Calculated properties

| Crystal | Space group | System | measured | Functional | Result |
|---|---|---|---|---|---|
| HfSnSe4 | - | freestanding sheet | - | vdW-DF2 | WF 6.10 eV |
| Fe2P | P4/nmm | - | Fe2P (P-62m): volume = 11.46 Å³/atom (295 K, diffraction) | PBE | volume per atom 11.3 Å³ per atom |